Calculated properties

At the r2SCAN level, tetragonal RuCoNiSi6 (ruthenium cobalt nickel silicide) (space group I4mm) (remark: doubtful: it includes the strain energy of another functional's geometry) shows a formation energy of -0.36 eV per atom.

At the PBEsol level, hexagonal MnFeGe (manganese iron germanide) (space group P63/mmc) shows a lattice constant a of 4.043 Å, a lattice constant c of 4.952 Å, a density of 8.691 g/cm³, a mean distance to the nearest neighbour of 2.381 Å, a shortest distance from Fe to its first shell of neighbours of 2.334 Å and a longest distance from Fe to its first shell of neighbours of 2.642 Å. As measured, it has a = 4.104, c = 5.223 Å (MnGeNi type, hexagonal).

At the PBE+D3(BJ) level, hexagonal Mg2BiTe2 (magnesium bismuth telluride) (space group P63/mmc) shows a density of 6.023 g/cm³, a mean distance to the nearest neighbour of 2.870 Å, a lattice constant a of 4.444 Å, a lattice constant c of 16.53 Å and a mean distance from the Bi site to its 6 nearest neighbours of 3.089 Å.

According to PBE, rhombohedral Cs4CdNi3F12 (cesium cadmium nickel fluoride) (space group R-3m) has a largest spin moment on one atom of 1.728 μB.

According to PW91, cubic Mg4TiSnO8 (magnesium titanium tin oxide) (space group F-43m) (+1.5% shear strain between [110] and [001]) has a computed smallest direct gap of 3.045 eV.

At the PET-OMAD-S (machine-learned potential) level, tetragonal Bi (space group P4/nmm) (remark: doubtful) shows a volume of 33.3 Å³ per atom. Measurements on Bi (R-3m) find a volume of 35.38 Å³/atom (diffraction).

According to SevenNet-0+D3(BJ) (machine-learned potential), monoclinic ordered AlP0.625As0.375 (space group Pm) (remark: without LO-TO splitting) has a highest zone-center phonon frequency of 414 cm⁻¹.

At the PBEsol level, rutile MoO2 (space group P42/mnm) shows a density of states within about 0.2 eV of the Fermi level of 0.544 states/eV per atom, a spin polarisation near the Fermi level of 32.21 % and a largest spin moment on one atom of 1.598 μB.

According to PET-OMat-S (machine-learned potential), Ta2MoC3 (space group C2/m) (-1.5% uniaxial strain along [001]) has an energy relative to the unstrained cell of 3.507 meV/atom and a uniaxial stress, positive in tension of -6.841 GPa.

At the PBEsol level, hexagonal Mn-Bi compound MnBi (space group P63/mmc) (+2.4% biaxial strain in the (0001) plane) shows a density of states within about 0.2 eV of the Fermi level of 0.490 states/eV per atom, a mean Fermi velocity of 5.372 10⁵ m/s, a spin polarisation near the Fermi level of 11.03 %, a largest spin moment on one atom of 3.313 μB and a mean in-plane stress, positive in tension of 2.711 GPa. In the lab, MnBi (P63/mmc) shows an ordered moment of 3.9 μB (for Mn, at 5 K, by neutron diffraction, on a single crystal).

According to Stillinger-Weber (force field), trigonal Zn6SSe2Te3 (space group P3m1) has a shear modulus (Hill average) of 33.65 GPa, a Young's modulus (Hill average) of 88.97 GPa, an elastic constant C11 of 147.6 GPa, an elastic constant C12 of 69.78 GPa, an elastic constant C13 of 51.65 GPa and an elastic constant C33 of 117.4 GPa.

According to PBEsol, monoclinic TaNbO5 (tantalum niobium oxide) (space group P2/m) (remark: doubtful) has a mean electron effective mass of 1.48 electron masses.

According to r2SCAN, hexagonal AuI (gold iodide) (space group P63mc) has a volume of 34.4 Å³ per atom. As measured, AuI (P42/ncm) has a volume of 32.48 Å³/atom (diffraction).

According to LDA, orthorhombic In6P5As (space group C222) (+1.2% biaxial strain in the (001) plane) (remark: doubtful: the gap is so narrow that the bands may be crossed or inverted) has a computed smallest direct gap of 0.036 eV.

According to PBEsol, monoclinic ordered InP0.2As0.4Sb0.4 (space group Cm) has a volume of 30.0 Å³ per atom.

According to HSE06@PBE, trigonal Mg3SSeTe (space group P3m1) (+1% uniaxial strain along [11-20]) has a computed smallest direct gap of 2.137 eV.

At the PBE level, tetragonal ordered W0.5Mo0.5O3 (space group P4mm) (-2.4% biaxial strain in the (001) plane) shows a computed band gap of 0.00 eV.

At the PBE level, monoclinic Ba2Bi2O5 (barium bismuth oxide) (space group P21/c) shows a volume of 19.7 Å³ per atom.

At the r2SCAN level, monoclinic ordered In0.25Ga0.25Al0.5As0.5Sb0.5 (space group Pm) (+2.4% biaxial strain in the (001) plane, other dimensions held) shows an energy relative to the unstrained cell of 12.59 meV/atom and a mean in-plane stress, positive in tension of 2.942 GPa.

At the r2SCAN+D3(BJ) level, trigonal ordered MoS0.5SeTe0.5 (space group P3m1) shows a computed smallest direct gap of 0.749 eV.

According to PBEsol, hexagonal Cu-Al compound CuAl7 (space group P-6m2) has a density of states within about 0.2 eV of the Fermi level of 0.433 states/eV per atom.

According to PW91, tetragonal ordered BaZr0.5Ti0.5O3 (space group P4/mmm) (+1% biaxial strain in the (001) plane) has a computed band gap of 2.12 eV. In the lab, unstrained BaZr0.5Ti0.5O3 (alloy, Pm-3m) shows a band gap of 3.3 eV (diffuse reflectance).

According to PBE, hexagonal CoPdGe (cobalt palladium germanide) (space group P-62m) has a density of 9.580 g/cm³, a mean distance to the nearest neighbour of 2.431 Å, a lattice constant a of 6.197 Å, a lattice constant c of 3.721 Å and a mean distance from the Co site to its 4 nearest neighbours of 2.394 Å.

At the PBEsol level, LuF3 (space group P-3m1) (at 12 GPa) (remark: doubtful) shows a computed smallest direct gap of 8.148 eV.